Simulation summary

Calculations on the (010) facet of Cu5Au (Cmmm, orthorhombic) (11.0 Å film) with hybrid DFT (HSE06) yield a computed energy gap of 0.0 eV.

Calculations on the (010) surface of AuGaSe2 (Pna21) (8.5 Å film) with hybrid DFT (HSE06) yield a computed energy gap of 2.5 eV.

Calculations on ZrAg4 (I4/m) with hybrid DFT (HSE06) yield a computed energy gap of 0.0 eV.

Calculations on ordered Hf2.5Ti1.5Ru (P1, triclinic) with OFR2 yield a computed energy gap of 0.0 eV.

Calculations on Sc4SbBi3 (P2/c, monoclinic) with HISS yield a computed energy gap of 0.0 eV.

With DFT (PBEsol), we obtain for the (100) surface of Ru2Ir3Co2 (C2/m) (13.0 Å film) a computed energy gap of 0.0 eV.

With HISS, we obtain for the (010) facet of Au5Hf (Cmmm, orthorhombic) (18.1 Å film) a computed energy gap of 0.0 eV.

With PBEsol+DMFT, we obtain for the (100) facet of RuMnScSi2 (I-4m2, tetragonal) (5.8 Å film) a computed energy gap of 0.0 eV.

Calculations on a sheet of ordered Hf0.5Ti0.5S0.5Se1.5 (Pm, monoclinic) (3 layers) with rVV10 yield a computed energy gap of 0.0 eV.

Calculations on the (100) facet of Bi2S2Se (Immm, orthorhombic) (12.2 Å film) with hybrid DFT (HSE06) (remark: doubtful: the cells may differ in a second way, such as a distortion that only some of them made, so their differences needn't come from the stated change) yield a computed energy gap of 1.9 eV.

Calculations on NiCu4Al2 (R3m) with hybrid DFT (HSE06) yield a computed energy gap of 0.0 eV.

With DFT (r2SCAN), we obtain for the (110) facet of ordered Mg0.5Zn0.5Sc (P4/mmm, tetragonal) (7.0 Å film) a computed energy gap of 0.0 eV.

With HISS, we obtain for a (110) film of Sr2Ir (about 8 Å thick, with Pt for the outermost Ir) a computed energy gap of 0.0 eV.

With HISS, we obtain for the (001) facet of Zr4YN4 (I4/m, tetragonal) (6.8 Å film) a computed energy gap of 0.0 eV.

Calculations on the (10-11) facet of Ga4Mn3 (R-3m, rhombohedral) (10.6 Å film) with DFT (r2SCAN) yield a computed energy gap of 0.0 eV.

With DFT (r2SCAN), we obtain for the (110) surface of Mn4FePtNi4 (P4mm) (8.2 Å film) a computed energy gap of 0.0 eV.

Calculations on Ba3CaO4 (Pm-3m) with SCAN+rVV10 yield a computed energy gap of 2.4 eV.

With hybrid DFT (HSE06), we obtain for the (100) facet of MnBaP (P4/nmm, tetragonal) (3.8 Å film) a computed energy gap of 0.0 eV.

Calculations on a (11-20) film of AlGa2Ni2 (about 8 Å thick (on the ordered crystal's own axes)) with hybrid DFT (HSE06) yield a computed energy gap of 0.0 eV.

With LAK, we obtain for rubidium germyl (P2_1/m, monoclinic) a computed energy gap of 2.7 eV.

With BLYP, we obtain for the (101) facet of MoSi2-type PdTi2 (14.7 Å film) a computed energy gap of 0.0 eV.

With DFT (r2SCAN), we obtain for Sc4SnSe2S (Imma) a computed energy gap of 0.0 eV.

Calculations on the (10-10) facet of Ag2RhMg6 (P-3m1, trigonal) (8.0 Å film) with r²SCAN+SOC yield a computed energy gap of 0.0 eV.

Calculations on the (11-20) facet of Zn2CdS2Te (P3m1, trigonal) (6.1 Å film) with DFT (PBEsol) yield a computed energy gap of 1.7 eV.

With HISS+SOC, we obtain for NiAuSnSb (P3m1) a computed energy gap of 0.0 eV.

Calculations on Ga2SiO5 (Cmcm) with GW (G0W0@HSE06) yield a computed energy gap of 6.2 eV.

With HISS, we obtain for the (101) facet of K3OBr (P4/mbm, tetragonal) (10.6 Å film) a computed energy gap of 1.9 eV.

Calculations on Be8Se5O3 (Cm, monoclinic) with DFT (r2SCAN) yield a computed energy gap of 2.4 eV.

With BEEF-vdW, we obtain for the (100) facet of AlCaSi (I4_1md, tetragonal) (8.4 Å film) a computed energy gap of 0.0 eV. Experiment gives bulk AlCaSi (P-6m2) a band gap of 0 eV (a metal, no gap).

With vdW-DF3-opt2, we obtain for a sheet of InSb3STe5 (Cm, monoclinic) (2 layers) a computed energy gap of 0.3 eV.

With hybrid DFT (HSE06), we obtain for a (100) film of In2Sr2O5 (about 14 Å thick (on the ordered crystal's own axes), with Ba for the outermost Sr) a computed energy gap of 2.7 eV.

Calculations on the (001) facet of rubidium tetrabromoaurate(III) (P2_1/c, monoclinic) (13.1 Å film) with sX-LDA yield a computed energy gap of 1.9 eV.